Benchmark for UNi2Sn (Fm-3m)

Volume
- calculated, CHGNet 0.3.0 (machine-learned potential): 16.9 Å³/atom
- calculated, rSCAN: 16.54 Å³/atom
- calculated, N12: 16.46 Å³/atom
- calculated, PET-OMat-S (machine-learned potential): 16.89 Å³/atom
- calculated, HSE06: 16.77 Å³/atom
- calculated, LDA: 15.82 Å³/atom
- calculated, PBEsol: 16.22 Å³/atom
- calculated, r2SCAN: 17.05 Å³/atom
- experiment: 17.05 Å³/atom (diffraction)

Lattice constant a
- calculated, PBEsol: 6.378 Å
- calculated, r2SCAN: 6.422 Å
- experiment: 6.485 Å (diffraction)